At the DFT-PBEsol level, the (100) facet of anti-K2NiF4-type Ca4P2O (11.3 Å film) shows an electron affinity of 2.72 eV.

At the DFT-PBE level, thortveitite-type indium disilicate shows a separation of the closest pair of atoms of 1.625 angstrom.

According to hybrid DFT (HSE06), Sc2O3 (scandia) (space group R-3c) has a theoretical largest gap near E_F of 5.990 eV and a theoretical gap between the highest occupied and lowest unoccupied levels of 5.990 eV. Experiment gives Sc2O3 (cubic, Ia-3) a band gap of 6.0 eV.

At the DFT-PBEsol level, the (110) surface of HfCd (space group P4/nmm) (8.6 Å film) shows a γ_surf of 1.58 J/m2.

According to DFT (LDA), a nanosheet of Bi1 C2 V1 (space group P63mc) (2 layers) (remark: doubtful) has a VBM depth below vacuum of 6.13 eV.

At the DFT-PBEsol level, V substituting for W in WMoGe2Si2 (space group P4mm) (1 in 4) shows a DOS within ~0.4 eV of E_F of 0.233 states/eV per atom.

According to DFT-PBE, Be1 Cd2 Mg2 Te5 (space group R3m) (remark: without LO-TO splitting) has a highest optical phonon frequency at Γ of 448 cm^-1.

At the DFT-PBEsol level, Sr2PdO3 (space group Immm) shows a cell volume per atom of 14.8 Å^3/atom. As measured, Sr2PdO3 (Immm) has a volume of 15.05 Å³/atom (diffraction).

At the PBE+SOC level, a nanosheet of Mo1 Re1 S8 V2 shows a theoretical bandgap energy of 0.00 eV.

At the DFT-PBEsol level, a substitutional S impurity at the As site (S_As) (site 2 of 5) in Al4 As5 Ga1 (space group R3m) (1 in 15) shows a lattice parameter a of 4.019 angstrom, a c-axis lattice parameter of 48.96 angstrom, a mean distance between the dopant and its 4 nearest neighbours of 2.447 angstrom and a volume change per atom of -0.633 %.

At the DFT-PBEsol level, the (11-20) facet of hexagonal diamond silicon (space group P63/mmc) (3.8 Å film, hydrogen-capped) shows a theoretical lowest direct band-gap energy E_dir of 3.084 eV. Experimentally, bulk Si (Fd-3m) has a smallest direct gap of 3.4 eV (300 K).

At the DFT-PBE level, a substitutional Li impurity at the Au site (Li_Au) in Au1 La1 Sn1 (space group P63mc) (under +1.2% of biaxial strain in the (0001) plane, 25% Li) shows a DOS within ~0.4 eV of E_F of 0.227 states/eV per atom.

According to DFT (LDA), the (110) surface of zinc-blende InP (space group F-43m) (4.2 Å film) has a theoretical bandgap energy of 1.72 eV. Experiment gives bulk InP (sphalerite, F-43m) a band gap of 1.3 eV.

At the DFT-PBE level, C1 Cs1 N1 O1 (space group Pnma) shows a theoretical lowest direct band-gap energy E_dir of 4.689 eV.

At the hybrid DFT (HSE06) level, a substitutional Cd impurity at the In site (Cd_In) in Ga1 In1 O6 Zn3 (space group R3m) (1 in 4) shows a theoretical largest gap near E_F of 2.253 eV, a theoretical gap between the highest occupied and lowest unoccupied levels of 0.000 eV and a largest atomic spin magnetic moment of 0.151 μB. Measurements on Ga1 In1 O6 Zn3 (amorphous) find an optical gap of 2.95 eV (298 K, nominal target composition, film Zn content differs, Tauc plot).

At the LAK level, a substitutional W impurity at the Ta site (W_Ta) in N2 Nb1 Ta1 (space group P-6m2) (1 in 8) (remark: doubtful: it includes the strain energy of another functional's geometry) shows a ΔE_sub of 1.90 eV.